Computed values

GGA-PBE run on BaAl2ZrO6 in R32, at 4 GPa finished: lattice constant a = 5.364 Å, lattice constant c = 13.18 Å, density = 5.742 g/cm³, mean distance to the nearest neighbour = 2.002 Å, shortest distance from Zr to its first shell of neighbours = 2.073 Å, longest distance from Zr to its first shell of neighbours = 2.073 Å
GGA-PBE run on MgMnGa2As2 in Pnma, No. 62 finished: lattice constant a = 15.23 Å, lattice constant b = 3.495 Å, lattice constant c = 8.280 Å
PBE+U run on CaEu2Ga3Si3 in P63/mmc finished: lattice constant a = 4.179 Å, lattice constant c = 27.17 Å
GGA-PBEsol run on BaH2Cu3V2O10 in C2/m finished: lattice constant a = 10.18 Å, lattice constant b = 5.979 Å, lattice constant c = 7.788 Å, density = 4.740 g/cm³, mean distance to the nearest neighbour = 1.626 Å, β of the conventional cell = 119.0 °; vs lab value: a = 10.273, b = 5.907, c = 7.721 Å (powder X-ray diffraction, on the paper's own axes); BaH2Cu3V2O10 (vesignieite): density = 4.682 g/cm³ (single crystal, calculated specific gravity, X-ray cell)
GGA-PBEsol run on Ag3LiS2 in Ibam, No. 72, -0.75% uniaxial strain parallel to [100] finished: lattice constant a = 6.741 Å, lattice constant b = 11.89 Å, lattice constant c = 6.192 Å, density = 5.283 g/cm³, mean distance to the nearest neighbour = 2.355 Å, shortest distance from Li to its first shell of neighbours = 2.419 Å
DFT-LDA run on Hf2ZrSnS8 in P-42m, No. 111, at 5 GPa finished: lattice constant a = 6.065 Å, lattice constant c = 6.108 Å, density = 6.085 g/cm³, mean distance to the nearest neighbour = 2.453 Å, mean distance from the Sn site to its 4 nearest neighbours = 2.383 Å
r²SCAN run on NiSe in P42/mmc, No. 131, -1.5% uniaxial strain parallel to [001] finished: lattice constant a = 3.517 Å, lattice constant c = 5.978 Å, density = 6.182 g/cm³, mean distance to the nearest neighbour = 2.308 Å, shortest distance from Ni to its first shell of neighbours = 2.308 Å, longest distance from Ni to its first shell of neighbours = 2.308 Å; vs lab value: unstrained NiSe (mäkinenite (γ), R3m): density = 7.22 g/cm³ (calculated from X-ray cell)
GGA-PBEsol run on CdZn3O4 in Cm, +2.4% biaxial strain in the (001) plane finished: lattice constant a = 12.46 Å, lattice constant b = 3.381 Å, lattice constant c = 5.659 Å, density = 5.955 g/cm³, mean distance to the nearest neighbour = 2.004 Å, shortest distance from Zn to its first shell of neighbours = 1.963 Å
rev-vdW-DF2 run on Mo2SeS3 in P3m1, No. 156, -0.8% (0001) biaxial strain finished: lattice constant a = 3.174 Å, lattice constant c = 12.54 Å, density = 5.571 g/cm³, mean distance to the nearest neighbour = 2.427 Å, shortest distance from Mo to its first shell of neighbours = 2.402 Å, longest distance from Mo to its first shell of neighbours = 2.524 Å
GGA-PBE run on GaAl2P3 in I-4m2, No. 119 finished: lattice constant a = 3.895 Å, lattice constant c = 16.51 Å, density = 2.873 g/cm³, mean distance to the nearest neighbour = 2.382 Å
DFT-LDA run on Zr3Si5C8 in P-4 finished: lattice constant a = 4.646 Å, lattice constant c = 8.943 Å, density = 4.388 g/cm³, mean distance to the nearest neighbour = 1.939 Å, shortest distance from C to its first shell of neighbours = 1.883 Å, longest distance from C to its first shell of neighbours = 2.148 Å
GGA-PBEsol run on BaSrF2I2 in R-3m, No. 166 finished: lattice constant a = 4.261 Å, lattice constant c = 36.16 Å, density = 4.527 g/cm³, mean distance to the nearest neighbour = 2.949 Å
GGA-PBEsol run on In3PAs2 in Imm2, No. 44 finished: lattice constant a = 4.258 Å, lattice constant b = 12.77 Å, lattice constant c = 6.014 Å, density = 5.334 g/cm³, mean distance to the nearest neighbour = 2.578 Å
GGA-PBE run on In2GaAlAs4 in Pm, -1% biaxial strain in the (001) plane finished: lattice constant a = 6.865 Å, lattice constant b = 4.166 Å, lattice constant c = 7.323 Å, density = 4.963 g/cm³, mean distance to the nearest neighbour = 2.525 Å, shortest distance from Ga to its first shell of neighbours = 2.487 Å
GGA-PBEsol run on BiMn2SbO6 in R3, No. 146, ISPIN = 1 finished: lattice constant a = 5.408 Å, lattice constant c = 12.95 Å, density = 8.148 g/cm³, mean distance to the nearest neighbour = 1.989 Å
GGA-PBEsol run on CdZnS2 in P3m1, No. 156 finished: lattice constant a = 3.938 Å, lattice constant c = 6.531 Å, density = 4.580 g/cm³, mean distance to the nearest neighbour = 2.373 Å, shortest distance from Cd to its first shell of neighbours = 2.485 Å, longest distance from Cd to its first shell of neighbours = 2.513 Å
r²SCAN run on TaNb3Si3Ge in Pm, +1.2% uniaxial strain along [001] finished: lattice constant a = 5.014 Å, lattice constant b = 3.369 Å, lattice constant c = 7.734 Å, density = 7.835 g/cm³, mean distance to the nearest neighbour = 2.587 Å, shortest distance from Ta to its first shell of neighbours = 2.603 Å
GGA-PBEsol run on tetragonal WO3 in P4/nmm, No. 129 finished: lattice constant a = 5.338 Å, lattice constant c = 3.914 Å, density = 6.905 g/cm³, mean distance to the nearest neighbour = 1.837 Å, shortest distance from O to its first shell of neighbours = 1.772 Å, longest distance from O to its first shell of neighbours = 1.901 Å; vs lab value: a = 5.25, c = 3.915 Å (tetragonal, above 700 °C); WO3 (P21/c): density = 7.16 g/cm³
GGA-PBEsol run on Sr2HfTiO6 in Pmm2 finished: lattice constant a = 4.010 Å, lattice constant b = 7.929 Å, lattice constant c = 4.068 Å, density = 6.388 g/cm³, mean distance to the nearest neighbour = 2.081 Å
GGA-PBE run on Fe3Co3Ga2C in P4mm, +0.5% biaxial strain in the (001) plane finished: lattice constant a = 3.790 Å, lattice constant c = 7.087 Å, density = 8.087 g/cm³, mean distance to the nearest neighbour = 2.181 Å, shortest distance from Co to its first shell of neighbours = 1.887 Å, longest distance from Co to its first shell of neighbours = 1.895 Å
GGA-PBE run on GeSi4 in R-3m, No. 166 finished: lattice constant a = 3.903 Å, lattice constant c = 47.82 Å, density = 2.921 g/cm³, mean distance to the nearest neighbour = 2.382 Å
PBE+U run on SrMn4O7 in C2/c, No. 15 finished: lattice constant a = 14.40 Å, lattice constant b = 10.08 Å, lattice constant c = 5.547 Å, β of the conventional cell = 111.1 °
rev-vdW-DF2 run on SnGeSSe in P21/m, No. 11, -1.5% (001) biaxial strain finished: lattice constant a = 4.230 Å, lattice constant b = 3.922 Å, lattice constant c = 11.35 Å, density = 5.335 g/cm³, mean distance to the nearest neighbour = 2.557 Å, shortest distance from Ge to its first shell of neighbours = 2.456 Å
GGA-PBEsol run on Li2TaO2 in P-3m1, No. 164 finished: lattice constant a = 2.927 Å, lattice constant c = 6.041 Å, density = 8.405 g/cm³, mean distance to the nearest neighbour = 1.905 Å, shortest distance from Ta to its first shell of neighbours = 2.303 Å, longest distance from Ta to its first shell of neighbours = 2.304 Å
rev-vdW-DF2 run on CuCrNI in R3m, at 2 GPa (remark: not the ground state) finished: lattice constant a = 3.407 Å, lattice constant c = 20.18 Å, density = 6.298 g/cm³, mean distance to the nearest neighbour = 2.116 Å, shortest distance from Cu to its first shell of neighbours = 1.905 Å, longest distance from Cu to its first shell of neighbours = 1.905 Å
GGA-PBEsol run on Ni2CuAl2 in P3m1, No. 156 finished: lattice constant a = 3.944 Å, lattice constant c = 4.825 Å, density = 6.002 g/cm³, mean distance to the nearest neighbour = 2.368 Å
GGA-PBE run on HfZr2N3 in P21/m, No. 11 finished: lattice constant a = 5.613 Å, lattice constant b = 3.233 Å, lattice constant c = 7.930 Å, density = 9.300 g/cm³, mean distance to the nearest neighbour = 2.265 Å, β of the conventional cell = 90.04 °
GGA-PBE run on Ru5Rh in Pmm2, +1% biaxial strain in the (001) plane finished: lattice constant a = 2.750 Å, lattice constant b = 13.02 Å, lattice constant c = 4.691 Å, density = 12.03 g/cm³, mean distance to the nearest neighbour = 2.665 Å, shortest distance from Ru to its first shell of neighbours = 2.651 Å
GGA-PBE run on Ga2Al3 in C2/m, No. 12, -1.2% (001) biaxial strain finished: lattice constant a = 9.379 Å, lattice constant b = 2.910 Å, lattice constant c = 7.127 Å, density = 4.285 g/cm³, mean distance to the nearest neighbour = 2.824 Å, shortest distance from Ga to its first shell of neighbours = 2.815 Å
r²SCAN run on NaCl-type CdTe finished: lattice constant a = 6.085 Å, density = 7.077 g/cm³, mean distance to the nearest neighbour = 3.042 Å, shortest distance from Te to its first shell of neighbours = 3.042 Å, longest distance from Te to its first shell of neighbours = 3.042 Å; vs lab value: CdTe (F-43m): density = 5.85 g/cm³ (300 K)
GGA-PBEsol run on BiRuO3 in R3c, No. 161 finished: lattice constant a = 5.735 Å, lattice constant c = 12.41 Å, density = 10.09 g/cm³, mean distance to the nearest neighbour = 2.098 Å
GGA-PBEsol run on ScAl2P3 in P-6m2, No. 187 finished: lattice constant a = 3.593 Å, lattice constant c = 8.964 Å, density = 3.178 g/cm³, mean distance to the nearest neighbour = 2.526 Å